We ran LDA on ZrSiO4 [I41/amd] and found that its cell volume per atom is 10.7 Å³/atom. In experiments on it, the volume is 10.91 Å³/atom (diffraction). When KBa2BiO5 [Immm, #71] is calculated with r2SCAN, the cell volume per atom is 18.8 Å³/atom. When TaNbSnO6 [C2, #5] is calculated with MACE-MPA-0 (machine-learned potential), the cell volume per atom is 13.6 Å³/atom. When TiNbCoSi2 [C2/m, #12] is calculated with PET-OMat-S (machine-learned potential), the cell volume per atom is 14.0 Å³/atom. When InAlAsSb [P3m1] is calculated with SevenNet-l3i5 (machine-learned potential), the cell volume per atom is 29.9 Å³/atom. When CuClI [P-1, #2] is calculated with LDA, the cell volume per atom is 23.8 Å³/atom. When half-Heusler HfRuSb is calculated with r2SCAN, the cell volume per atom is 20.7 Å³/atom. We ran HSE06+D3 on HfPt2S2Se4 [C2/m, #12] and found that its cell volume per atom is 22.1 Å³/atom. When Au2Zn2Al [Cmc21, #36] is calculated with PBEsol, the cell volume per atom is 15.8 Å³/atom. We ran HSEsol on Nb3TaC3 [Cmcm] and found that its cell volume per atom is 12.1 Å³/atom. We ran PET-MAD-S 1.6 (machine-learned potential) on CaYAgS3 [P21/m, #11] and found that its cell volume per atom is 22.2 Å³/atom. We ran LDA on SbInSeTe2 [R3m, #160] and found that its cell volume per atom is 28.0 Å³/atom. When Rh3Co4 [Imm2, #44] is calculated with r2SCAN (remark: doubtful), the cell volume per atom is 12.5 Å³/atom. When PbSi4 [Imm2, #44] is calculated with PBEsol, the cell volume per atom is 23.2 Å³/atom. When Ta3Mn3Co3AlGa2 [Imm2, #44] is calculated with MACE-MPA-0 (machine-learned potential), the cell volume per atom is 13.2 Å³/atom. When K2SCl6 [Fm-3m, #225] is calculated with WC, the cell volume per atom is 24.8 Å³/atom.